Simulation summary

Task: estimate the DFT-r2SCAN result for ScPt in P6<sub>3</sub>/mmc, No. 194.
Answer: volume per atom 20.0 Å3/atom
Experiment gives ScPt (Pm-3m) a volume of 17.45 Å³/atom (diffraction).

Q: What does DFT-r2SCAN give for Zr<sub>5</sub>O<sub>4</sub> in I4/m, No. 87?
A: The volume per atom is 13.3 Å3/atom.

Q: What does DFT-HSE06 give for La<sub>12</sub>BiNb<sub>3</sub>O<sub>28</sub> in Pm, No. 6?
A: The volume per atom is 15.2 Å3/atom.

Q: What does r²SCAN+rVV10 give for Bi2SF4 in R-3m?
A: The volume per atom is 14.9 Å3/atom.

Task: estimate the DFT-r2SCAN result for MgHfGe<sub>3</sub>O<sub>9</sub> in R-3, No. 148.
Answer: volume per atom 10.1 Å3/atom

Task: estimate the DFT-r2SCAN result for ZrAl<sub>2</sub>Ge in I4/mmm, No. 139.
Answer: volume per atom 17.3 Å3/atom

Task: estimate the DFT-r2SCAN result for ZrTi<sub>7</sub>N<sub>8</sub> in Fm-3m, No. 225.
Answer: volume per atom 9.8 Å3/atom

Task: estimate the DFT-r2SCAN result for TiReSi<sub>4</sub> in P4/mmm, No. 123.
Answer: volume per atom 13.3 Å3/atom

Q: What does r²SCAN+U give for Co6O7(OH)5 in P1?
A: The volume per atom is 7.3 Å3/atom.

Task: estimate the DFT-r2SCAN result for NbHfO4 in P21/c, No. 14 (no spin).
Answer: volume per atom 12.0 Å3/atom

Task: estimate the DFT-r2SCAN result for Pd<sub>15</sub>Se<sub>2</sub> in P-4m2, No. 115.
Answer: volume per atom 16.3 Å3/atom

Task: estimate the DFT-r2SCAN result for Re3C2 in P63/mmc.
Answer: volume per atom 10.9 Å3/atom

Task: estimate the DFT-r2SCAN result for LiMgSbO<sub>4</sub> in I-42d, No. 122.
Answer: volume per atom 11.1 Å3/atom

Task: estimate the r²SCAN+rVV10 result for zinc-blende SnTe.
Answer: volume per atom 45.1 Å3/atom
In the lab, SnTe (Fm-3m) shows a volume of 31.45 Å³/atom (diffraction).

Task: estimate the DFT-PBEsol result for Ba<sub>3</sub>Bi<sub>2</sub>O<sub>8</sub> in R-3m, No. 166.
Answer: volume per atom 18.2 Å3/atom

Task: estimate the r²SCAN+rVV10 result for KAc<sub>3</sub>GeTe<sub>3</sub> in P2<sub>1</sub>/m, No. 11.
Answer: volume per atom 38.0 Å3/atom

Q: What does DFT-r2SCAN give for NaAu2In3 in Cmcm?
A: The volume per atom is 22.6 Å3/atom.

Q: What does DFT-r2SCAN give for Ni<sub>3</sub>Pd<sub>2</sub> in R-3m, No. 166?
A: The volume per atom is 12.6 Å3/atom.

Q: What does r²SCAN+U give for LuBi11W4Te4O42 in P1?
A: The volume per atom is 13.3 Å3/atom.

Q: What does DFT-HSE06 give for Sr<sub>2</sub>ZrSnSi<sub>2</sub>O<sub>10</sub> in Pna2<sub>1</sub>, No. 33?
A: The volume per atom is 14.8 Å3/atom.

Task: estimate the DFT-r2SCAN result for L12 Pd<sub>3</sub>Au.
Answer: volume per atom 15.6 Å3/atom

Task: estimate the DFT-r2SCAN result for CuNi2Se6 in P21/c.
Answer: volume per atom 18.5 Å3/atom

Task: estimate the DFT-r2SCAN result for MnSi<sub>2</sub> in P6<sub>2</sub>22, No. 180.
Answer: volume per atom 11.5 Å3/atom

Task: estimate the r²SCAN+rVV10 result for Ca2Y2O5 in R-3m.
Answer: volume per atom 13.7 Å3/atom

Q: What does DFT-r2SCAN give for FeNi<sub>15</sub>Cu<sub>4</sub> in P2<sub>1</sub>/m, No. 11?
A: The volume per atom is 10.8 Å3/atom.

Task: estimate the DFT-r2SCAN result for Ti10O19 in C2/m.
Answer: volume per atom 11.2 Å3/atom

Task: estimate the DFT-r2SCAN result for Ba2VAs3 in Pnma.
Answer: volume per atom 30.4 Å3/atom

Q: What does DFT-r2SCAN give for SrZnSbF in P4/nmm, No. 129?
A: The volume per atom is 21.9 Å3/atom.

Q: What does r²SCAN+D4 give for Sc<sub>6</sub>TaTe<sub>7</sub>I<sub>7</sub> in R32, No. 155?
A: The volume per atom is 35.0 Å3/atom.

Q: What does DFT-HSE06 give for alpha-quartz GeO<sub>2</sub> in P3<sub>2</sub>21, No. 154?
A: The volume per atom is 14.1 Å3/atom.
In the lab, GeO2 (P3221) shows a volume of 13.53 Å³/atom (diffraction).

Task: estimate the DFT (LDA) result for YGe3 in Cmcm.
Answer: volume per atom 19.5 Å3/atom

Task: estimate the r²SCAN+rVV10 result for Ag<sub>3</sub>TaTe<sub>4</sub> in P-43m, No. 215.
Answer: volume per atom 32.0 Å3/atom